DFT-PBE run on cadmium selenide in P63mc, no. 186 finished: directionally averaged hole effective mass (harmonic mean) = 0.161 m_0; vs measured: CdSe (wurtzite, P63mc): hole mass = 0.63 m_e (density-of-states, valence band v1)
DFT (LDA) run on Cd2SSe, two-dimensional (2D) nanosheet finished: directionally averaged hole effective mass (harmonic mean) = 0.241 m_0
DFT-PBE run on PbAl2ZrO6 in P4/mmm, no. 123 (remark: doubtful) finished: directionally averaged hole effective mass (harmonic mean) = 0.464 m_0
mBJ run on NaLiNb2O6 in R3, no. 146 finished: directionally averaged hole effective mass (harmonic mean) = 4.000 m_0
DFT-PBE run on Sc3Y2GaN6 in R3, no. 146 finished: directionally averaged hole effective mass (harmonic mean) = 0.561 m_0, shear modulus (VRH average) = 49.87 GPa, Hill-averaged Young's modulus = 132.8 GPa, elastic constant C11 = 208.3 GPa, elastic constant C12 = 152.2 GPa
AM05 run on thallous carbonate in C2/m, no. 12, +1.5% isotropic strain within the (010) plane (remark: doubtful) finished: directionally averaged hole effective mass (harmonic mean) = 2.519 m_0
GLLB-SC run on GeSb2STe3, two-dimensional (2D) nanosheet, uniaxially strained in-plane by +3%, normal to a shortest lattice vector (remark: doubtful: the k-points may have missed a band edge, or a crossing of bands) finished: directionally averaged hole effective mass (harmonic mean) = 0.330 m_0
MS2 run on InGa3N4 in Pm, no. 6 finished: directionally averaged hole effective mass (harmonic mean) = 0.275 m_0
optB88-vdW run on Pb3HfTi2O9 in Cmmm, no. 65 (remark: doubtful) finished: directionally averaged hole effective mass (harmonic mean) = 0.482 m_0
optB88-vdW run on alpha-quartz silicon dioxide, at 8 GPa (remark: doubtful) finished: directionally averaged hole effective mass (harmonic mean) = 4.481 m_0
DFT-PBEsol run on Al2CS in P3m1, no. 156 finished: directionally averaged hole effective mass (harmonic mean) = 0.525 m_0, shear modulus (VRH average) = 59.12 GPa, Hill-averaged Young's modulus = 147.3 GPa, elastic constant C11 = 221.8 GPa, elastic constant C12 = 69.77 GPa
DFT-PBE run on KNaSbNbO6 in F-43m, no. 216, +1.5% isotropic strain within the (110) plane (remark: doubtful) finished: directionally averaged hole effective mass (harmonic mean) = 1.481 m_0
DFT-PBEsol run on Cu2Al2S3Se in C2 finished: directionally averaged hole effective mass (harmonic mean) = 0.530 m_0
PBEsol+D3(BJ) run on LiInO2 in I41/amd, -3% biaxial strain in the (001) plane finished: directionally averaged hole effective mass (harmonic mean) = 0.885 m_0, strain energy Es = 18.06 meV per atom, mean in-plane normal stress in the tension-positive convention = -8.752 GPa
DFT (LDA) run on CuAu-ordered GaAlAs2 in P-4m2, +3% uniaxial strain along [100], other dimensions held finished: directionally averaged hole effective mass (harmonic mean) = 0.136 m_0, strain energy Es = 8.383 meV per atom, uniaxial stress (tension positive) = 3.927 GPa
LDA+U run on CdSnBr6, two-dimensional (2D) nanosheet, constrained to the ZnSnBr6 lattice finished: directionally averaged hole effective mass (harmonic mean) = 0.918 m_0
DFT-PBEsol run on Ge2SiN4 in Pm, no. 6, shear strain of +2.4% between the [001] and [010] directions (remark: doubtful) finished: directionally averaged hole effective mass (harmonic mean) = 5.697 m_0
DFT-PBEsol run on indium sesquioxide in C2/m, no. 12, -2% isotropic strain within the (100) plane (remark: doubtful) finished: directionally averaged hole effective mass (harmonic mean) = 2.911 m_0
DFT-PBE run on Ba3HfO5 in I4/mcm (remark: doubtful) finished: directionally averaged hole effective mass (harmonic mean) = 1.192 m_0
DFT-r2SCAN run on CsPbBrCl2 perovskite in P4/mmm, no. 123, +2.25% strain applied along the [001] axis finished: directionally averaged hole effective mass (harmonic mean) = 0.196 m_0
BLYP run on tetragonal SrZrO3 in I4/mcm, +1.6% uniaxial strain along [001] (remark: doubtful) finished: directionally averaged hole effective mass (harmonic mean) = 2.529 m_0
DFT-r2SCAN run on defect chalcopyrite CdGa2Se4 in I-4 finished: directionally averaged hole effective mass (harmonic mean) = 0.382 m_0
DFT-PBE run on Ga6Al2NP7 in Pm, no. 6, +1.6% isotropic strain within the (100) plane finished: directionally averaged hole effective mass (harmonic mean) = 0.224 m_0, strain energy Es = 4.994 meV per atom, mean in-plane normal stress in the tension-positive convention = 2.699 GPa
r2SCAN+D3(BJ) run on 2H-WS2 in P63/mmc, -1.5% uniaxial strain along [11-20] finished: directionally averaged hole effective mass (harmonic mean) = 0.665 m_0, strain energy Es = 3.200 meV per atom, uniaxial stress (tension positive) = -3.866 GPa; vs measured: WS2 (single layer, P63/mmc): hole mass = 0.39 m_e (monolayer, film, 300 K, parabolic fit of ARPES bands)